Calculated properties

crystal & space group & system & method & remark & result & experiment \\
\hline
Al$_6$P$_2$As$_3$Sb & Cm, monoclinic & uniaxially strained by +1.6% along [001] & GFN1-xTB (tight binding) & without LO-TO splitting & highest zone-center phonon frequency 400 cm⁻¹ & - \\
Y$_2$O$_3$ & P4$_2$/mcm, tetragonal & - & r2SCAN & - & volume 16 Å³ per atom & Y2O3 (Ia-3): volume = 14.89 Å³/atom (diffraction) \\
NaCu7O4 & C2/m & - & PBE+D3(BJ) & - & mean electron effective mass 1.70 electron masses & - \\
PtPdSi$_2$ & Cc, monoclinic & biaxially strained by +2% in the (010) plane & PBE & - & longest distance from Si to its first shell of neighbours 2.959 Å; strain normal to the (010) plane -1.839 % & - \\
BiSbS$_3$ & R3m, rhombohedral & uniaxially strained by +1.5% along [1$\bar{1}$00] & vdW-DF-cx & - & volume 25 Å³ per atom & - \\
In$_3$Ga$_3$Sb$_2$As$_4$ & Pm, monoclinic & - & MACE-MPA-0 (machine-learned potential) & - & shear modulus (Hill average) 21.79 GPa; Young's modulus (Hill average) 56.75 GPa & - \\
HgPbSTe & P4/mmm & at 1.5 GPa & PBE & - & volume 28 Å³ per atom & - \\
Sn4S5Se3 & Cm & +1.6% uniaxial strain along [100], other dimensions held & PBEsol & - & energy relative to the unstrained cell 1.374 meV/atom; uniaxial stress, positive in tension 1.177 GPa & - \\
Zn$_4$GeSiO$_8$ & P3m1, trigonal & - & mBJ & doubtful & hole mass (harmonic mean over directions) 1.657 m_e & - \\
Ti$_5$SiN$_8$ & F$\bar{4}$3m, cubic & +2% biaxial strain parallel to (001), zero out-of-plane strain & mBJ & - & hole mass (harmonic mean over directions) 0.837 m_e & - \\
BaHfInSi2 & Cmmm & at 0.5 GPa & PET-MAD-S 1.6 (machine-learned potential) & - & volume 24 Å³ per atom & - \\
S & P3121 & - & r2SCAN & doubtful: it relaxed to a cell whose proportions differ from the given one's by over 8% & shear modulus (Hill average) 6.34 GPa; Young's modulus (Hill average) 16.09 GPa; elastic constant C11 7.64 GPa; elastic constant C12 2.88 GPa; elastic constant C13 5.41 GPa & S (Fddd): Young's modulus = 19.5 GPa; S (orthorhombic, Fddd): shear modulus = 5.3 GPa (single crystal, 298 K, isotropic average) \\
akimotoite (MgSiO$_3$) & R$\bar{3}$, rhombohedral & - & HSE06@PBE & - & calculated smallest direct gap 7.758 eV & MgSiO3 (enstatite, Pbca): band gap = 8.8 eV (300 K, normal-incidence specular reflectance) \\
W$_3$Re & Immm, orthorhombic & uniaxial [010] strain of +1.6%, laterally clamped & r2SCAN & - & density of states within about 0.2 eV of the Fermi level 0.592 states/eV per atom; mean Fermi velocity 6.382 10⁵ m/s; energy relative to the unstrained cell 6.777 meV/atom; uniaxial stress, positive in tension 8.569 GPa & - \\
Ge$_2$SbGaTe$_5$ & P3m1, trigonal & biaxially strained by +1% in the (0001) plane & rev-vdW-DF2 & - & strain normal to the (0001) plane -1.157 % & - \\
Sr3ZrTi2O9 & P-3m1 & +1.5% biaxial strain in the (11-20) plane & PBEsol & - & lattice constant a 5.663 Å; lattice constant c 7.001 Å; density 5.137 g/cm³; mean distance to the nearest neighbour 2.123 Å; shortest distance from Sr to its first shell of neighbours 2.752 Å; longest distance from Sr to its first shell of neighbours 2.984 Å & - \\
ordered CoGe$_{0.25}$Si$_{0.75}$ & R3, rhombohedral & pressurized to 4.5 GPa & PBE & without LO-TO splitting & highest zone-center phonon frequency 423 cm⁻¹ & - \\
HfCrN$_2$ & P$\bar{6}$m2, hexagonal & at the lattice parameters of HfTiN$_2$ & LAK & - & calculated band gap 0.0 eV & - \\
AgC6 & P6/mmm & - & GFN1-xTB (tight binding) & - & volume 13 Å³ per atom & - \\
cubic PbZrO$_3$ & Pm$\bar{3}$m, cubic & - & LDA+U & - & calculated smallest direct gap 2.336 eV & - \\
α-NbPd$_3$ & - & +1.6% biaxial strain parallel to (100), zero out-of-plane strain & PET-OMat-S (machine-learned potential) & - & energy relative to the unstrained cell 10.15 meV/atom; mean in-plane stress, positive in tension 6.123 GPa & - \\
CdMnSe$_2$ & I4$_1$/amd, tetragonal & - & SevenNet-0 (machine-learned potential) & - & shear modulus (Hill average) 29.17 GPa; Young's modulus (Hill average) 77.57 GPa; Poisson's ratio (Hill average) 0.330; longitudinal speed of sound in a polycrystal 4.318 km/s; transverse speed of sound in a polycrystal 2.177 km/s; elastic Debye temperature 259.6 K & - \\
ordered MoS$_{0.5}$Se$_{1.5}$ & Pmn2$_1$, orthorhombic & biaxially strained by -1.6% in the (001) plane & HSE06 & - & calculated band gap 1.4 eV & - \\
ZnHgSeTe & R3m & - & PET-OMat-S (machine-learned potential) & - & shear modulus (Hill average) 16.58 GPa; Young's modulus (Hill average) 43.79 GPa; elastic constant C11 63.85 GPa; elastic constant C12 27.88 GPa; elastic constant C13 26.50 GPa; elastic constant C33 78.62 GPa & - \\
Zn$_4$OSe$_3$ & R3m, rhombohedral & - & PBEsol & - & volume 20 Å³ per atom & - \\
NbSe2 & R-3m & - & PBE+D3(BJ) & - & density 6.517 g/cm³; mean distance to the nearest neighbour 2.597 Å; lattice constant a 3.415 Å; lattice constant c 18.98 Å; mean distance from the Nb site to its 6 nearest neighbours 2.597 Å & NbSe2 (hexagonal, P63/mmc): density = 6.3 g/cm³ (298 K) \\
CoNiAu$_2$Sn$_4$ & C2/m, monoclinic & - & r2SCAN & - & shortest distance from Co to its first shell of neighbours 2.591 Å; longest distance from Co to its first shell of neighbours 2.663 Å & - \\
TaNb3O8 & Cmmm & +1% uniaxial strain along [001], other dimensions held & SevenNet-0 (machine-learned potential) & - & energy relative to the unstrained cell 0.934 meV/atom; uniaxial stress, positive in tension 2.428 GPa & - \\
Sr$_3$Fe$_2$O$_5$Br$_2$ & I4/mmm, tetragonal & biaxially strained by +1% in the (001) plane & optB88-vdW & not the ground state & net magnetic moment 0.6 μB per atom & - \\
zinc-blende InSb & F$\bar{4}$3m, cubic & uniaxial [111] strain of +2.4%, laterally clamped & rev-vdW-DF2 & - & energy relative to the unstrained cell 4.345 meV/atom; uniaxial stress, positive in tension 1.574 GPa & - \\
Na$_2$AgSn & P6$_3$/mmc, hexagonal & uniaxially strained by +0.75% along [0001] & PBE+D3(BJ) & - & calculated band gap 0.0 eV & - \\
Zn$_3$S$_2$Se & I$\bar{4}$m2, tetragonal & - & PBEsol & - & lowest optical phonon at the zone centre (negative if imaginary) 70.95 cm⁻¹ & - \\